Within rev-vdW-DF2, a (010) surface slab of YScInN₃ (thickness ≈ 7 Å, indices referred to the ordered cell, Al substituted for the outermost Y) is found to have an ionization potential of 4.90 eV. The (100) surface of ZrPtSi2 (Pmn21) (8.1 Å film) was studied in DFT-LDA (remark: doubtful: it includes the strain energy of another functional's geometry), where its surface energy equals 1.47 J/m2. Within r2SCAN meta-GGA, the (001) surface plane of rocksalt silver chloride (Fm-3m) (16.9 Å thick film) is found to have an electron affinity of 4.22 eV. In experiments on AgCl (Fm-3m), the electron affinity is 3 eV. Within r2SCAN meta-GGA, a neutral K vacancy (VK) (15-fold site) in K₅Te₃ (I4/m) (32-atom host supercell) is found to have a net spin moment of the cell of 0.992 μB and a largest spin moment on one atom of 0.116 μB. The (001) surface plane of K2NiF4-type barium orthoplumbate (13.3 Å thick film) was studied in PET-OMAD-S (machine-learned potential), where its surface energy equals 0.60 J/m2. Within GGA-PBE, a neutral Y vacancy (VY) in YCoGa₅ (P4/mmm) (28-atom host supercell) is found to have a density of states within about 0.4 eV of the Fermi level of 0.379 states/eV per atom. Within GGA-PBE, Na₄ZrSnSe₆ (P1) (remark: doubtful: it includes the strain energy of another functional's geometry) is found to have a formation energy of -0.99 eV/atom. Within HSE06+D3(BJ), ScZnAlO4 (R3m) (under -3% of biaxial strain in the (0001) plane (on the ordered crystal's own axes)) is found to have a calculated widest gap near the Fermi level of 5.092 eV and a calculated gap between filled and empty levels of 5.092 eV. The (100) surface plane of K₂Au₃ (Immm) (9.7 Å thick film) was studied in r2SCAN+D4 (remark: doubtful: it includes the strain energy of another functional's geometry), where its surface energy equals 0.48 J/m2. A substitutional Cd impurity (CdPd) in Pd (palladium) (Fm-3m) (1 of 27 replaced) was studied in GGA-PBEsol, where its substitution energy equals -1.06 eV. P substituting for S (PS) (site 1 of 2) in ordered InSe₀.₅S₀.₅ (R3m) (1 of 8 replaced) was studied in r2SCAN+D3(BJ), where its substitution energy equals 2.07 eV. The (110) surface plane of zincblende gallium arsenide (F-43m) (16.3 Å thick film) was studied in GGA-PBE, where its surface energy equals 0.56 J/m2. Experiment gives it a surface energy of 0.86 J/m² (zinc-blende, (110) face). The (110) surface plane of SnGeSi (C2/m) (7.9-Å-thick slab passivated with hydrogen) was studied in MACE-MPA-0+D3(BJ) (machine-learned potential), where its surface energy relative to the bulk and H2 molecules equals 0.469 J/m². HfNbCN (P3m1) was studied in GGA-PBE, where its lattice constant a equals 3.127 Å and its lattice constant c equals 5.436 Å. FeB-type titanium monosilicide (Pnma) was studied in GGA-PBE, where its lattice constant a equals 6.535 Å, its lattice constant b equals 3.645 Å and its lattice constant c equals 5.008 Å. Measurements on it find a = 6.55, b = 3.64, c = 4.99 Å (published cell of synthetic TiSi, on the paper's own axes). InSbSTe₂ (R3) was studied in r2SCAN+D3(BJ), where its lattice constant a equals 10.94 Å and its lattice constant c equals 29.24 Å. rutile tin dioxide (P4₂/mnm) was studied in vdW-DF-cx, where its calculated smallest direct gap equals 0.976 eV. Measurements on it find a band gap of 3.7 eV (rutile, 0 K). Ag substituting for Cr (AgCr) in a sheet of CrSiTe₃ (chromium silicon telluride) (1 of 6 replaced) was studied in GGA-PBEsol, where its work function equals 4.92 eV. Within GGA-PBE, Hf₄SiCN₂ (C2/m) is found to have a density of states within about 0.4 eV of the Fermi level of 0.323 states/eV per atom. NiAgCu2 (I-4m2) was studied in DFT-LDA, where its density of states within about 0.2 eV of the Fermi level equals 0.482 states/eV per atom and its mean Fermi velocity equals 5.698 10⁵ m/s. The (100) surface of GeSiO4 (Pmn21) (8.3 Å film) was studied in r2SCAN meta-GGA, where its electron affinity equals 5.23 eV. Within DFT-LDA, the (110) surface plane of tetrataenite (NiFe) (7.0 Å thick film) is found to have a work function of 4.69 eV. The (11-20) surface plane of In₃Al₂P₂As₃ (R3m) (4.1 Å thick film) was studied in r2SCAN meta-GGA, where its mean distance to the nearest neighbour equals 2.420 Å, its distance between the film's outermost nuclei equals 2.896 Å and its shortest distance between two atoms equals 2.319 Å. TiMo₃N₂ (Imm2) was studied in GGA-PBEsol (remark: without LO-TO splitting), where its highest zone-center phonon equals 647 cm-1. CsKCd₂Cl₆ (Fm-3m) was studied in revPBE+D3(BJ), where its shear modulus (Hill average) equals 15.78 GPa, its Young's modulus (Hill average) equals 40.57 GPa, its highest zone-centre vibration of the computed cell equals 292.9 cm⁻¹, its Poisson's ratio (Hill average) equals 0.286, its longitudinal speed of sound in a polycrystal equals 3.902 km/s and its transverse speed of sound in a polycrystal equals 2.137 km/s. Within GGA-PBEsol, the (11-20) surface of PbAs2O6 (P-31m) (7.5 Å film) is found to have a calculated smallest direct gap of 2.811 eV. Within RPBE, the (10-10) surface plane of Hf₂CrN₃ (P-3m1) (5.5 Å thick film) is found to have a work function of 2.97 eV. Within PBE+D3(BJ), In₃GaSe₃S (P3m1) (at a (0001) biaxial strain of -2%, indices referred to the ordered structure's axes) is found to have a lattice constant a of 3.842 Å and a lattice constant c of 16.66 Å. Within GGA-PBEsol, the (010) surface of Ge2N2O (Cmc21) (11.7 Å film) is found to have a calculated band gap of 1.61 eV. The (100) surface of Pb2SSe (P4/nmm) (8.6 Å film) was studied in HSE06@PBE, where its electron affinity equals 3.32 eV. A neutral Zn vacancy in ZnCd3O4 (P-43m) (32-atom cell) was studied in HSE06+D3(BJ)-ATM (remark: doubtful), where its net spin moment of the cell equals 2 μB. Within GGA-PBEsol, the (101) surface plane of RuNi (P4/mmm) (10.6 Å thick film) is found to have a calculated band gap of 0.00 eV.